DFT results

PBEsol run on MgZrO₃ (magnesium zirconium oxide) (space group R3̄, rhombohedral), (112̄0) surface, 10.7 Å slab finished: electron affinity = 2.87 eV
LDA run on (110)-oriented half-Heusler NaCdAs surface, 18.4 Å slab finished: electron affinity = 3.60 eV
r²SCAN run on Co₂MoSi₃ (cobalt molybdenum silicide) (space group R3m, rhombohedral), (112̄0) surface, 9.5 Å slab finished: electron affinity = 4.66 eV
HSE06 run on GdScO3 (space group P21/m), (010) surface, 7.7 Å film finished: electron affinity = 1.12 eV
HSE06 run on KGaH2 (space group Cmcm), (001) surface, 4.5 Å film finished: electron affinity = 1.53 eV
HSE06 run on CaGe2As2 (space group R-3m), sheet, 2 layers finished: electron affinity = 3.57 eV
BEEF-vdW run on Li₂NbO₃ (lithium niobium oxide) (space group C2/m, monoclinic), (010) surface, 13.2 Å slab finished: electron affinity = 3.46 eV
PBEsol run on ZrF₄ (zirconium fluoride) (space group P2₁/c, monoclinic), (001) surface, 15.3 Å slab finished: electron affinity = 5.04 eV
r²SCAN run on (001)-oriented Cs₂ZrCl₄Br₂ surface (space group C2/m, monoclinic), 12.2 Å slab finished: electron affinity = 3.10 eV
HSE06 run on Pt₅NiGe₄ (platinum nickel germanide) (space group Amm2, orthorhombic), (010) surface, 3.5 Å slab finished: electron affinity = 4.74 eV
rev-vdW-DF2 run on AsP₅ (space group Cm, monoclinic), atomically thin sheet, 2L (remark: doubtful) finished: electron affinity = 4.57 eV
HSE12s run on zinc-blende InP (space group F-43m), (110) surface, 6.2 Å film finished: electron affinity = 4.44 eV [observed: electron affinity 4.4 eV ((110) face, derived from the photoelectric threshold)]
HSE06 run on ZrS₂ (zirconium sulfide), Se substitutional on S (Se_S) in a sheet, with 5.56% selenium finished: electron affinity = 5.04 eV
HSE06 run on ZnBi₂O₆ (zinc bismuth oxide) (space group P3̄1m, trigonal), (112̄0) surface, 8.2 Å slab finished: electron affinity = 6.69 eV
HSE06 run on Fr₂AgAuCl₆ (francium silver gold chloride) (space group I4/mmm, tetragonal), (100) surface, 10.9 Å slab finished: electron affinity = 4.71 eV
HSE06 run on Cs2RuCl6 (space group Fm-3m), (110) surface, 10.7 Å film finished: electron affinity = 5.43 eV
PBEsol run on LaInO3 (space group P63/mmc), (11-20) surface, 7.6 Å film finished: electron affinity = 2.97 eV
TASK run on SbTeCl (space group P3m1), sheet, 1 layer (remark: doubtful) finished: electron affinity = 4.60 eV
TASK run on HfTiSnS6 (space group Cm), sheet, 2 layers (remark: doubtful) finished: electron affinity = 5.62 eV
rSCAN run on NaAsS2 (space group C2/c), (001) surface, 5.5 Å film finished: electron affinity = 3.96 eV
rev-vdW-DF2 run on Al₂S₃ (aluminum sulfide) (space group C2/m, monoclinic), (100) surface, 7.4 Å slab finished: electron affinity = 4.65 eV
HSE06 run on Na2UO3 (space group C2/m), (010) surface, 10.2 Å film finished: electron affinity = 1.66 eV
r2SCAN+D4 run on (100)-oriented layered antiperovskite Na₄OI₂ surface, 9.3 Å slab finished: electron affinity = 1.84 eV
N12 run on (112̄0)-oriented BiSF surface (space group P6₃mc, hexagonal), 4.0 Å slab finished: electron affinity = 3.08 eV
HSE06 run on (110)-oriented Ba₂CdAsBi surface (space group Cmc2₁, orthorhombic), 9.1 Å slab finished: electron affinity = 1.86 eV
HISS run on BeP₂ (beryllium phosphide) (space group C2/c, monoclinic), (001) surface, 7.5 Å slab finished: electron affinity = 3.40 eV
HSE06 run on (112̄0)-oriented In₄NP₃ surface (space group P3m1, trigonal), 8.0 Å slab finished: electron affinity = 4.12 eV
r²SCAN run on MgPbSSe (space group P-6m2), (11-20) surface, 7.9 Å film finished: electron affinity = 3.41 eV
HISS run on Bi₂PoSe₂ (space group R3m, rhombohedral), atomically thin sheet, thickness 1 layer (remark: doubtful) finished: electron affinity = 5.13 eV
PBEsol run on (010)-oriented orthorhombic KCNS surface, 9.9 Å slab finished: electron affinity = 1.83 eV
PBEsol run on (001)-oriented Rb₂PdN₂O₄Cl₂ surface (space group Cmce, orthorhombic), 11.6 Å slab finished: electron affinity = 4.16 eV
vdW-DF2 run on SrCuBiS₃ (strontium copper bismuth sulfide) (space group P2₁/m, monoclinic), (010) surface, 5.9 Å slab finished: electron affinity = 4.06 eV